Computed values

## MgCu2Se2 (R-3m)
HSE06 results
theoretical minimum direct band gap: 1.369 eV

## ZnO (P6<sub>3</sub>mc), +0.5% (11-20) biaxial strain
PBEsol results
theoretical minimum direct band gap: 0.594 eV
experiment: unstrained ZnO (wurtzite, P63mc): band gap 3.2 eV

## tetradymite-type Bi<sub>2</sub>Te<sub>2</sub>Se (R-3m), under uniaxial strain of -1.5% in the [1-100] direction
GW (G₀W₀@r2SCAN) results
theoretical minimum direct band gap: 0.711 eV
experiment: unstrained Bi2Te2Se (R-3m): band gap 0.3 eV

## Fr<sub>2</sub>AsCl<sub>5</sub> (I4mm), +0.75% (001) biaxial strain
Hartree-Fock results
theoretical minimum direct band gap: 10.32 eV

## ordered BaMg<sub>0.5</sub>Cd<sub>0.5</sub>ZnSe<sub>3</sub> (C2/m), -1.6% (010) biaxial strain
HSE06 results
theoretical minimum direct band gap: 2.766 eV

## Al<sub>2</sub>BAs<sub>3</sub> (I-4m2), -1.5% (001) biaxial strain
HSE06 results
theoretical minimum direct band gap: 1.716 eV

## RuTaP (F-43m)
HSE06 results
theoretical minimum direct band gap: 2.300 eV

## AlPS<sub>4</sub> (I-4)
HSE06 results
theoretical minimum direct band gap: 3.835 eV

## ordered InP<sub>0.25</sub>As<sub>0.5</sub>Sb<sub>0.25</sub> (I-4)
HSE06 results
theoretical minimum direct band gap: 0.447 eV

## PN<sub>2</sub>Br<sub>5</sub> (P1)
HSE06+D3(BJ) results
theoretical minimum direct band gap: 2.862 eV

## GaInO<sub>3</sub> (Pcca), in the unit cell of BiGaO<sub>3</sub>
N12-SX results
theoretical minimum direct band gap: 2.614 eV
experiment: unstrained GaInO3 (β-Ga2O3 type, C2/m): band gap 3.3 eV (approximate)

## Al4P3As (Amm2), -4.5% biaxial strain in the (010) plane
PBEsol results
theoretical minimum direct band gap: 0.397 eV

## SnKFI<sub>2</sub> (P2<sub>1</sub>/m), (001) biaxial strain, ε<sub>∥</sub> = +3%, ε<sub>⊥</sub> = 0
r2SCAN results
theoretical minimum direct band gap: 2.878 eV

## AlSCl (R3m)
DSH results
theoretical minimum direct band gap: 6.410 eV

## ordered Si<sub>0.5</sub>Ge<sub>0.5</sub> (P6<sub>3</sub>mc), +0.5% (10-10) biaxial strain
HSE06 results
theoretical minimum direct band gap: 1.281 eV
strain energy: 0.658 meV/atom
mean in-plane normal stress in the tension-positive convention: 0.987 GPa

## ordered Hg<sub>0.2</sub>Cd<sub>0.8</sub>S<sub>0.2</sub>Te<sub>0.8</sub> (R3m), in the unit cell of HgZn<sub>4</sub>STe<sub>4</sub>
HSEsol results
theoretical minimum direct band gap: 0.711 eV

## KAu2PSe4 (I222, orthorhombic), at 6 GPa
HSE06 results
theoretical minimum direct band gap: 0.660 eV

## NaLaO2 (R3m)
PBEsol results
theoretical minimum direct band gap: 3.925 eV

## chalcopyrite MgSiAs<sub>2</sub> (I-42d)
LDA (VWN) results
theoretical minimum direct band gap: 1.133 eV
experiment: optical gap 1.83 eV (at an unstated temperature)

## GaS (R-3m), -1.5% uniaxial strain along [0001], other dimensions held
HSE06+D3(BJ) results
theoretical minimum direct band gap: 2.534 eV
experiment: GaS (3-layer polytype, R-3m): band gap 2.55 eV (film, room-temperature photoluminescence)

## ordered AlSe<sub>0.5</sub>S<sub>0.5</sub> (R3m), in the unit cell of Ga<sub>2</sub>SeS
r2SCAN+D3(BJ) results
theoretical minimum direct band gap: 2.760 eV

## LiAgGa2S4 (I-4)
r2SCAN+D3(BJ)-ATM results
theoretical minimum direct band gap: 2.622 eV

## Cu<sub>2</sub>O<sub>3</sub> (Fdd2)
PBEsol0 results
theoretical minimum direct band gap: 2.416 eV

## MoV<sub>2</sub>O<sub>8</sub> (Cmm2), under uniaxial strain of -1% in the [001] direction
HSE06 results
remark: doubtful: it relaxed to a cell whose proportions differ from the given one's by over 8%
theoretical minimum direct band gap: 3.076 eV
strain energy: 0.035 meV/atom
uniaxial stress σ (positive in tension): -0.117 GPa

## LaLuN<sub>2</sub> (R-3m)
HSEsol+SOC results
theoretical minimum direct band gap: 0.877 eV

## Zn<sub>2</sub>BeSTe<sub>2</sub> (P6<sub>3</sub>mc), -1.5% (11-20) biaxial strain
TASK results
theoretical minimum direct band gap: 1.686 eV

## ordered Cs<sub>0.5</sub>K<sub>0.5</sub>Br<sub>0.5</sub>I<sub>0.5</sub> (R3m), under uniaxial strain of +1% in the [0001] direction
r2SCAN results
theoretical minimum direct band gap: 4.364 eV

## PbSrF<sub>6</sub> (R-3)
r2SCAN results
theoretical minimum direct band gap: 3.773 eV

## MgBeGe2P4 (I-4), -1.2% biaxial strain in the (001) plane
rSCAN results
theoretical minimum direct band gap: 1.633 eV

## Mg2InAl3O8 (R-3m)
r2SCAN results
theoretical minimum direct band gap: 4.433 eV

## Au<sub>2</sub>AgPS<sub>4</sub> (I-42m)
HISS results
theoretical minimum direct band gap: 1.797 eV

## ordered Rb<sub>0.75</sub>K<sub>0.25</sub>I (Cmmm)
r2SCAN results
theoretical minimum direct band gap: 4.465 eV